First-principles data

Formula  Space group  Case  Method  Remark  Result  experiment
Mg2TiSiO6  R3, #146  -0.8% biaxial strain in the (10-10) plane  DFT (r2SCAN)  -  elastic strain energy 1.589 meV atom⁻¹; mean in-plane stress (negative in compression) -2.988 GPa  -
Zn2HfSiO6  R3  -  DFT-PBEsol  -  volume per atom 9.9 Å3/atom  -
SrCaAsBr  P4/mmm, #123  -  DFT-PBE  -  minimum optical phonon frequency ω_min at the Γ point (imaginary modes negative) 54.50 1/cm  -
Mg2Cd3S4Se  Imm2, #44  -  DFT-PBEsol  -  direction-averaged hole mass mh (harmonic mean) 0.451 m_0  -
In3La  Pm-3m, #221  -  PET-OMAD-S (machine-learned potential)  -  GH 27.27 GPa; Hill-averaged Young's modulus 70.72 GPa; elastic stiffness coefficient c11 89.22 GPa; elastic stiffness coefficient c12 42.60 GPa; elastic stiffness coefficient c13 42.49 GPa; elastic stiffness coefficient c33 88.43 GPa  -
CaH2GeO4  I-42d  at 6 GPa  DFT (r2SCAN)  -  lattice parameter a 6.983 angstrom; lattice constant c 6.356 angstrom; density ρ 3.830 g/cm^3; mean nearest-neighbor separation 1.415 angstrom; average distance from the Ca site to its 8 nearest neighbors 2.450 angstrom  -
InGa2N2Sb  I-4m2, #119  -  PET-OMat-S (machine-learned potential)  -  minimum optical phonon frequency ω_min at the Γ point (imaginary modes negative) 60.88 1/cm  -
Ta2Si3C5  R3m, #160  -  DFT-PBEsol  -  DOS near EF (about ±0.2 eV) 0.204 states/eV per atom  -
Ta3Cr3C4  P3m1, #156  -  DFT (LDA)  -  DOS near EF (about ±0.4 eV) 0.713 states/eV per atom; spin polarization around the Fermi energy 15.78 %; maximum atom-resolved spin moment 1.096 Bohr magnetons  -
Cr4GaAlC2  P-6m2, #187  -0.5% biaxial strain in the (0001) plane  DFT-PBE  -  out-of-plane strain ε⊥ for the (0001) orientation 0.334 %  -
ScAl2N3  P63mc, #186  -  DFT (r2SCAN)  without LO-TO splitting  maximum zone-center phonon frequency (no LO-TO splitting) 840 1/cm  -
ordered GaAs0.5P0.5  Cm, #8  +2% uniaxial strain along [001]  GFN1-xTB (tight binding)  -  volume per atom 23.5 Å3/atom  -
NbP (niobium monophosphide)  P-6m2, #187  -  SevenNet-l3i5 (machine-learned potential)  -  formation energy per atom -1.04 eV atom⁻¹  -
RuTiCN  P63mc  -  DFT (r2SCAN)  -  DOS near EF (about ±0.2 eV) 0.415 states/eV per atom  -
TiW2HfSi4  Pmm2  -1.2% biaxial strain in the (001) plane  DFT (LDA)  -  longest center-to-vertex distance in the Hf coordination polyhedron 2.979 angstrom; out-of-plane strain ε⊥ for the (001) orientation 1.340 %  -
ZnTe (zinc telluride)  -  -  DFT (r2SCAN)  -  theoretical bandgap 1.86 eV  band gap 2.26 eV